Simulation summary

HSE06 gives AgCl6MnSc (P312) a magnetic moment per atom of 0.56 μ_B/atom.
LDA gives Fe7Pd (R-3m) a magnetic moment per atom of 2.22 μ_B/atom.
GGA-PBEsol predicts that NbO4Ti (I-4m2) has a magnetic moment per atom of 0.10 μ_B/atom.
HSE06 gives C2Co4Ru2ScZr (I4/mmm) a magnetic moment per atom of 0.31 μ_B/atom.
r²SCAN gives Co4FeMn (P6/mmm) (+1.2% uniaxial deformation along [0001]) (remark: doubtful) a magnetic moment per atom of 0.96 μ_B/atom.
GGA-PBEsol predicts that WMoIrCo (Pmmm) (on the lattice of WMoIrPt) has a magnetic moment per atom of 0.00 μ_B/atom.
PBEsol+SOC gives plutonium trichloride (P6_3/m) (+4.5% (0001) biaxial strain) a magnetic moment per atom of 1.17 μ_B/atom.
v2-sregTM gives barium hexafluoroiridate(IV) (R-3m) a magnetic moment per atom of 0.12 μ_B/atom.
HSE06 predicts that FeIr6Ru (Cmmm) (remark: not the ground state) has a magnetic moment per atom of 0.55 μ_B/atom.
PBEsol+U gives CaLa2O6V (R-3) a magnetic moment per atom of 0.10 μ_B/atom.
GGA-PBEsol predicts that BaBr6K2Mn (P-3m1) has a magnetic moment per atom of 0.50 μ_B/atom.
GGA-PBEsol predicts that FePdPtTa (I-4m2) has a magnetic moment per atom of 0.46 μ_B/atom.
r2SCAN+rVV10 predicts that CaCoOS (Cmc21) has a magnetic moment per atom of 0.00 μ_B/atom.
GGA-PBEsol predicts that AsCo3Mg2 (R-3m) has a magnetic moment per atom of 0.33 μ_B/atom.
r²SCAN gives FeO6Pb2W (Fm-3m) (in the unit cell of Ba2FeWO6) a magnetic moment per atom of 0.40 μ_B/atom.
rVV10 predicts that CrGa2O4 (P-3m1) has a magnetic moment per atom of 0.49 μ_B/atom.
r²SCAN predicts that Fe3Si (Fm-3m) has a magnetic moment per atom of 1.65 μ_B/atom. Experiment gives it a saturation moment per atom of 1.2 μB (saturation magnetization).
HSEsol predicts that FMnSe (P3m1) has a magnetic moment per atom of 1.33 μ_B/atom.
r2SCAN+D3(BJ)+SOC gives SSeV (P3m1) a magnetic moment per atom of 0.32 μ_B/atom.
GGA-PBEsol gives AgEuGe2Pt (I-4m2) (remark: not the ground state) a magnetic moment per atom of 1.36 μ_B/atom.
rVV10 predicts that Mo2ReTe8Ti (Pmm2) has a magnetic moment per atom of 0.02 μ_B/atom.
GGA-PBEsol predicts that FeMn (Cmmm) (remark: doubtful) has a magnetic moment per atom of 0.00 μ_B/atom.
MS-PBEl gives Se2Te2VW (P3m1) (in the unit cell of TaWSe2Te2) a magnetic moment per atom of 0.17 μ_B/atom.
HSE06 gives cuprous chromite (Cmcm) (6 GPa) a magnetic moment per atom of 0.00 μ_B/atom.
HISS gives L12 AuNi3 a magnetic moment per atom of 0.63 μ_B/atom. In the lab, Ni0.75Au0.25 (alloy, Fm-3m) shows a saturation moment per atom of 0.32 μB (quenched solid solution, from saturation magnetisation extrapolated to 0 K).
GGA-PBEsol predicts that Au2Pd3V (Cmmm) (in the unit cell of TiPd3Au2) has a magnetic moment per atom of 0.23 μ_B/atom.
LDA predicts that Br3ClV (Pmn2_1) (2 GPa) has a magnetic moment per atom of 0.20 μ_B/atom.
HISS gives LaCoAs (I41md) a magnetic moment per atom of 0.33 μ_B/atom.
BEEF-vdW predicts that FeNi4Pt4 (I4/mmm) has a magnetic moment per atom of 0.79 μ_B/atom.
LDA (VWN) gives F6MoNaTl2 (Fm-3m) a magnetic moment per atom of 0.30 μ_B/atom.
r²SCAN predicts that Nd2BiO2 (I4/mmm) has a magnetic moment per atom of 1.26 μ_B/atom.
LDA predicts that CsNiO2Rb (Cmcm) has a magnetic moment per atom of 0.40 μ_B/atom.